Calculated properties

| Crystal | Space group | System | Functional | Remark | Result | lab value |
|---|---|---|---|---|---|---|
| elpasolite cesium sodium yttrium fluoride | #225 | substitutional sulfur impurity at the fluorine site (S$_\text{F}$), 16.7% S | LDA | - | net spin moment of the cell 1 μB; largest spin moment on one atom 0.536 μB | - |
| monteponite (cadmium oxide) | - | (0 0 1) face, 11.8 Å film | HSE06 | - | electron affinity 4.71 eV | - |
| vysotskite (palladium sulfide) | #84 | neutral vacancy on the palladium sublattice (V$_\text{Pd}$) (site 2 of 3), 32-atom cell, Pd-rich | r2SCAN | doubtful: it includes the strain energy of another functional's geometry | defect formation energy 2.68 eV | - |
| alpha-quartz beryllium fluoride | - | substitutional aluminum impurity at the beryllium site (Al$_\text{Be}$), 1 in 9 | PBE | - | lattice constant a 4.978 Å; lattice constant c 5.200 Å; mean distance from the doped site to its 4 nearest neighbours 1.838 Å; change in volume per atom 6.322 % | - |
| MoRu$_{2}$Ir$_{2}$Al$_{4}$ | #156 | neutral vacancy on the aluminum sublattice (V$_\text{Al}$) (next to 1 Ir, 3 Mo and 6 Ru), 36-atom cell | PBEsol | - | density of states within about 0.4 eV of the Fermi level 0.624 states/eV per atom | - |
| YInGa$_{2}$N$_{4}$ | #82 | substitutional lead impurity at the yttrium site (Pb$_\text{Y}$), 1 in 4 | PBEsol | doubtful | net spin moment of the cell 0.373 μB; largest spin moment on one atom 0.054 μB | - |
| Li$_{2}$AgSn | #225 | substitutional lead impurity at the tin site (Pb$_\text{Sn}$), 1 in 8 | PBEsol | doubtful: it includes the strain energy of another functional's geometry | substitution energy 0.28 eV | - |
| Ni7Au | Fm-3m | Zn substituting for Au, 1 in 4 | LDA | doubtful | spin polarisation near the Fermi level -54.45 %; net spin moment of the cell 14.25 μB | - |
| cesium hexabromoselenate | #225 | - | PBE | - | theoretical widest gap near the Fermi level 1.839 eV; theoretical gap between filled and empty levels 1.839 eV | - |
| zincblende gallium nitride | - | (1 1 0) face, 9.7 Å film | HSE06@PBE | - | electron affinity 4.03 eV | GaN (P63mc): electron affinity 4.11 eV (n-type) |
| NaAuSe | #194 | (11$\bar{2}$0) face, 4.4 Å film | revPBE+D3 | - | electron affinity 2.78 eV | - |
| Na4SiGeS4O2 | Cm | - | r2SCAN | doubtful: it includes the strain energy of another functional's geometry | energy of mixing from Na4SiGeO6 and Na4SiGeS6 in the Cm structure -46.10 meV/atom | - |
| BiSi$_{2}$NbO$_{8}$ | #119 | (1 0 0) face, 10.3 Å film | MACE-MPA-0 (machine-learned potential) | - | surface energy 0.40 J/m2 | - |
| Rb2SbCl6 | Fm-3m | (111) surface, 11.7 Å film | PET-OMat-S (machine-learned potential) | - | surface energy 0.03 J/m2 | - |
| MgZnO$_{2}$ | #166 | neutral interstitial hydrogen atom (H$_\text{i}$), 28-atom cell | LDA | - | theoretical widest gap near the Fermi level 2.415 eV; theoretical gap between filled and empty levels 0.000 eV | Mg0.5Zn0.5O (alloy): band gap 4.5 eV (film) |
| SnPtSe$_{4}$ | #164 | substitutional chromium impurity at the tin site (Cr$_\text{Sn}$), 1 in 4 | PBE | - | density of states within about 0.4 eV of the Fermi level 0.217 states/eV per atom; spin polarisation near the Fermi level -8.32 %; net spin moment of the cell 2.862 μB; largest spin moment on one atom 3.200 μB | - |
| tetragonal SrTiO3 | I4/mcm | - | HSE06 | - | theoretical band gap 3.35 eV | band gap 3.25 eV (perovskite, single crystal, 8 K, time-gated photoluminescence) |
| Ti$_{2}$SiGe | #187 | - | PET-OMat-S (machine-learned potential) | - | shear modulus (Hill average) 36.92 GPa; Young's modulus (Hill average) 98.53 GPa; elastic constant C11 107.3 GPa; elastic constant C12 77.55 GPa; elastic constant C13 106.2 GPa; elastic constant C33 182.7 GPa | - |
| In2GaAl3N6 | P3m1 | neutral In vacancy (site 2 of 2), 36-atom cell | PBE | - | mean outward shift of the defect site's first shell of neighbours 0.037 Å; largest shift of a host atom 0.177 Å | - |
| B2 cobalt aluminide | - | neutral vacancy on the aluminum sublattice (V$_\text{Al}$), 32-atom cell | PBEsol | - | mean outward shift of the defect site's first shell of neighbours -0.012 Å; largest shift of a host atom 0.038 Å | - |
| wurtzite copper(I) iodide | - | (10$\bar{1}$0) face, 11.1 Å film | PBE | - | surface energy 0.08 J/m2 | - |
| Ba2BiSbO6 | P4/mmm | - | MACE-MPA-0 (machine-learned potential) | - | volume 16.6 Å³/atom | Ba2BiSbO6 (R-3): volume 15.66 Å³/atom (diffraction) |
| MgCuPI | #25 | - | PET-MAD-S 1.6 (machine-learned potential) | - | energy of formation -0.37 eV/atom | - |
| NaLiCl$_{2}$ | #166 | (11$\bar{2}$0) face, 7.5 Å film | PBE+D3(BJ) | - | ionization energy 6.60 eV | - |
| CsCl-type CsH | Pm-3m | neutral Cs interstitial, 32-atom cell, Cs-rich | MACE-MPA-0 (machine-learned potential) | - | defect formation energy 2.66 eV | - |
| SnSi2Ge3 | Imm2 | (010) surface, 18.2 Å film, hydrogen-capped | LDA | - | ionization energy 3.99 eV | - |
| HfTiSi$_{4}$ | #22 | - | PBE | - | density of states within about 0.4 eV of the Fermi level 0.351 states/eV per atom | - |
| Ta$_{3}$HfTi$_{4}$Si$_{8}$ | #25 | - | PBE | - | mean distance from Hf to its 12 nearest neighbours 2.942 Å | - |
| SnGe$_{15}$ | #156 | - | r2SCAN | - | lattice constant a 4.039 Å; lattice constant c 26.70 Å | - |
| Rb$_{2}$Sn$_{2}$O$_{3}$ | #166 | substitutional sodium impurity at the rubidium site (Na$_\text{Rb}$) (site 1 of 2), 1 in 8 | PBE | - | lattice constant a 6.172 Å; lattice constant c 15.64 Å; mean distance from the doped site to its 6 nearest neighbours 2.923 Å; change in volume per atom -0.323 % | - |
| LaOBiTe$_{2}$ | #129 | (1 1 0) face, 8.5 Å film | PBEsol | - | ionization energy 4.46 eV | - |
| FeCo$_{4}$ | #12 | (1 0 0) face, 10.7 Å film | PBEsol | - | surface energy 2.90 J/m2 | - |